Within DFT-PBEsol, Ag2ZnSiS4 (I-4, No. 82) (-4.5% biaxial (001) strain at constant perpendicular cell length) is found to have a calculated band gap of 1.99 eV. Experimentally, unstrained Ag2ZnSiS4 (Pc) has an optical gap of 3.28 eV (at an unstated temperature, by diffuse reflectance spectroscopy).
Within HSE12s, AgCrP2S6 (P2/c) (+2.4% uniaxial strain along [001]) (remark: not the ground state) is found to have a calculated band gap of 2.22 eV. When unstrained AgCrP2S6 (P2/c) is measured, the optical gap is 1.32 eV (300 K, absorption onset from transmission and reflection).
Cu2ZnGeS4 (Ama2, No. 40) was studied in PET-MAD-S 1.6 (machine-learned potential), where its bulk modulus equals 72 GPa.
B5PBi2Sb2 (I-4m2, No. 119) was studied in DFT (r2SCAN), where its formation energy equals 0.46 eV/atom.
Within DFT (r2SCAN), In4AlPAs4 (Imm2) is found to have a formation energy of -0.43 eV/atom.
Within vdW-DF-cx, U2NiZnSn2 (P-6m2, No. 187) (+3% equibiaxial strain in (0001)) is found to have a magnetic moment of 0.87 μB/atom.
rock-salt NpAs was studied in DFT (r2SCAN), where its density of states within about 0.2 eV of the Fermi level equals 1.560 states/eV per atom, its mean Fermi velocity equals 1.085 10⁵ m/s, its spin polarisation near the Fermi level equals 89.65 % and its largest spin moment on one atom equals 3.547 μB. Experimentally, NpAs (Fm-3m) has an ordered moment of 2.5 μB (for Np, 4.2 K).
Fe3CoSi4 (R3) was studied in DFT-PBEsol, where its magnetic moment equals 0.20 μB/atom.
CO2 (Pbcn, No. 60) (at a pressure of 8 GPa) was studied in HSE06+D3, where its volume equals 10.7 Å³/atom. Experiment gives CO2 (Pa-3) at ambient pressure a volume of 14.82 Å³/atom (150 K, diffraction).
Within DFT-PBEsol, Mg3Y2Lu2Co2 (C2/m, No. 12) (C2/m-type order, 42% pairs of dissimilar atoms) is found to have a volume of 22.3 Å³/atom.
Within DFT (r2SCAN), YCoAlGa (Cmc2_1, No. 36) is found to have an elastic Debye temperature of 370.9 K.
PdNi5 (C2/m, No. 12) (magnetic moments reversed on every other (010) plane) was studied in DFT-PBEsol, where its density equals 9.959 g/cm³ and its mean distance to the nearest neighbour equals 2.447 Å.
InGa2N2Sb (P3m1, No. 156) was studied in N12-SX, where its calculated band gap equals 0.00 eV.
Within TM, Cu3Au-type Mn3Ge is found to have a volume of 11.7 Å³/atom.
PtNb2S6 (C2/m, No. 12) (+2.4% equibiaxial strain in (001)) was studied in rev-vdW-DF2, where its volume equals 20.0 Å³/atom.
Within DFT-PBEsol, Co4Rh (I4/m, No. 87) (at a pressure of 4 GPa) is found to have a volume of 11.0 Å³/atom.
Within DFT (r2SCAN), La4SnSe3 (I4/mmm, No. 139) is found to have a volume of 30.4 Å³/atom.
Within DFT (r2SCAN), SnGe2Pb2 (Imm2, No. 44) is found to have a density of 6.930 g/cm³, a mean distance to the nearest neighbour of 2.714 Å, a lattice constant a of 4.411 Å, a lattice constant b of 4.473 Å, a lattice constant c of 32.96 Å and a mean distance from the Pb site to its 4 nearest neighbours of 2.894 Å.
RuRh4Ni5 (P3m1) (+0.75% biaxial strain in the (0001) plane) was studied in DFT-PBEsol, where its volume equals 12.3 Å³/atom.
HfNi6Ge6 (P6/mmm) was studied in DFT (LDA), where its density of states within about 0.4 eV of the Fermi level equals 0.588 states/eV per atom.
Zr2Cr2AlC3 (P6_3/mmc, No. 194) was studied in DFT-PBEsol, where its formation energy equals -0.44 eV/atom.
Within MS-PBEl, Co3CuAl4 (Pmmm) is found to have a calculated band gap of 0.00 eV.
BeFe2Si (P4/mmm, No. 123) was studied in DFT (r2SCAN), where its transverse speed of sound in a polycrystal equals 4.344 km/s and its elastic Debye temperature equals 679.5 K.
PbTiAs2O8 (C2/m, No. 12) (with the lattice vectors of BaTiAs2O8) was studied in HSE06+BSE, where its median energy of the optical transitions equals 6.485 eV.
Within DFT (r2SCAN), Sr2MgH6 (P-3m1, No. 164) (remark: doubtful) is found to have an electron effective mass of 0.42 m_e.
Within hybrid DFT (HSE06), KHF2 (P63/mmc) (on the lattice of TlHF2) is found to have an electron effective mass of 0.67 m_e.
Mg2AgF5 (Cmcm, No. 63) was studied in vdW-DF2, where its electron effective mass equals 0.57 m_e.
Within DFT (r2SCAN), Na6FeS4 (P6_3mc, No. 186) is found to have a formation energy of -1.15 eV/atom.
Within DFT (r2SCAN), α-MnSO4 (-1.2% equibiaxial strain in (001)) (remark: without LO-TO splitting) is found to have a highest zone-center phonon of 1241 cm-1.
LaRuPbSi (P2_1/m, No. 11) was studied in DFT-PBEsol, where its formation energy equals -0.68 eV/atom.
Within hybrid DFT (HSE06), ZnCd3S4 (Pm, No. 6) is found to have a calculated smallest direct gap of 2.363 eV and a median energy of the optical transitions of 7.270 eV.
LuOI (P4/nmm) (on the lattice of NpOI) was studied in rVV10, where its elastic constant C33 equals 23.30 GPa, its elastic constant C44 equals 8.02 GPa and its Poisson's ratio (Hill average) equals 0.200.